{"formula": "AlGa3SbP3", "sg": "R3m, no. 160", "xc": "PBEsol", "mass density [g/cm3]": 4.236, "mean NN distance [Å]": 2.410, "a [Å]": 7.937, "c [Å]": 9.718, "mean distance between the antimony site and the 4 closest atoms [Å]": 2.554}
{"formula": "ZnAl", "sg": "Cmmm, no. 65", "xc": "PBEsol", "mass density [g/cm3]": 4.835, "mean NN distance [Å]": 2.635, "a [Å]": 2.635, "cell parameter along the b axis [Å]": 5.035, "c [Å]": 4.782, "mean distance between the zinc site and the 10 closest atoms [Å]": 2.755}
{"formula": "BAlSbAs", "sg": "Pmc21, no. 26", "case": "Pm configuration, 67% heteroatomic pairs", "xc": "PBEsol", "mass density [g/cm3]": 4.788, "mean NN distance [Å]": 2.272}
{"formula": "TaWO4", "sg": "Cmmm", "xc": "PBE", "mass density [g/cm3]": 10.16, "mean NN distance [Å]": 2.010, "a [Å]": 7.065, "cell parameter along the b axis [Å]": 7.105, "c [Å]": 2.791, "mean distance between the tungsten site and the 6 closest atoms [Å]": 2.040}
{"formula": "Mo6NiSe8", "sg": "R-3", "xc": "PBE", "mass density [g/cm3]": 6.980, "mean NN distance [Å]": 2.498, "a [Å]": 9.763, "c [Å]": 10.95, "mean distance between the nickel site and the 2 closest atoms [Å]": 2.299}
{"formula": "TaVN2", "sg": "P3m1", "xc": "PBE", "mass density [g/cm3]": 9.028, "mean NN distance [Å]": 1.910, "a [Å]": 3.094, "c [Å]": 5.767, "mean distance between the tantalum site and the 4 closest atoms [Å]": 2.097}
{"formula": "FeAsO4", "sg": "Cmcm", "xc": "PBE", "mass density [g/cm3]": 4.386, "mean NN distance [Å]": 1.757, "a [Å]": 5.539, "cell parameter along the b axis [Å]": 8.254, "c [Å]": 6.451, "mean distance between the arsenic site and the 4 closest atoms [Å]": 1.728, "lab value": "FeAsO4 (monoclinic, P21/c): density 4.32 g/cm³ (single crystal, specific gravity)"}
{"formula": "Sc5Y2N7", "sg": "C2/m, no. 12", "xc": "PBEsol", "mass density [g/cm3]": 4.910, "mean NN distance [Å]": 2.248, "a [Å]": 14.17, "cell parameter along the b axis [Å]": 3.240, "c [Å]": 7.962, "angle between the a and c axes of the conventional cell [°]": 112.1}
{"formula": "BiAlS3", "sg": "R3c", "xc": "PBEsol", "mass density [g/cm3]": 5.269, "mean NN distance [Å]": 2.461, "a [Å]": 6.619, "c [Å]": 16.55, "mean distance between the sulfur site and the 2 closest atoms [Å]": 2.437}
{"formula": "fcc ruthenium", "xc": "PBE", "mass density [g/cm3]": 12.16, "mean NN distance [Å]": 2.693, "a [Å]": 3.808, "mean distance between the ruthenium site and the 12 closest atoms [Å]": 2.693, "lab value": "Ru (hcp, P63/mmc): density 12.37 g/cm³"}
{"formula": "AlVO3", "sg": "Pm-3m, no. 221", "xc": "r²SCAN", "mass density [g/cm3]": 4.504, "mean NN distance [Å]": 1.946, "a [Å]": 3.594, "mean distance between the vanadium site and the 12 closest atoms [Å]": 2.541}
{"formula": "calcite calcium carbonate", "sg": "R-3c, no. 167", "xc": "PBEsol", "mass density [g/cm3]": 2.734, "mean NN distance [Å]": 1.503, "a [Å]": 4.995, "c [Å]": 16.88, "mean distance between the calcium site and the 6 closest atoms [Å]": 2.347, "lab value": "density 2.71 g/cm³ (calcite, 298 K), a = 4.987, c = 17.034 Å (298 K, diffraction)"}
{"formula": "AgSe", "sg": "C2/c", "xc": "PBEsol", "mass density [g/cm3]": 7.283, "mean NN distance [Å]": 2.529, "a [Å]": 6.421, "cell parameter along the b axis [Å]": 4.346, "c [Å]": 6.421, "angle between the a and c axes of the conventional cell [°]": 108.0}
{"formula": "Ba2ZrHfO6", "sg": "P4/mmm", "xc": "PBE", "mass density [g/cm3]": 7.109, "mean NN distance [Å]": 2.277, "a [Å]": 4.213, "c [Å]": 8.427, "mean distance between the hafnium site and the 6 closest atoms [Å]": 2.103}
{"formula": "Ba2RuTaO6", "sg": "Fm-3m, no. 225", "xc": "PBEsol", "mass density [g/cm3]": 8.315, "mean NN distance [Å]": 2.164, "a [Å]": 8.048, "mean distance between the ruthenium site and the 6 closest atoms [Å]": 2.037}
{"formula": "lithium fluoride (LiF)", "sg": "Fm-3m, no. 225", "case": "uniaxial strain ∥ [001]: -1%", "xc": "PBE", "mass density [g/cm3]": 2.586, "mean NN distance [Å]": 2.009, "shortest Li–neighbor distance in the first coordination shell [Å]": 2.009, "maximum distance from Li to its first-shell neighbors [Å]": 2.036, "mean ε_trans [%]": 0.298, "lab value": "unstrained LiF (cubic, Fm-3m): density 2.63 g/cm³"}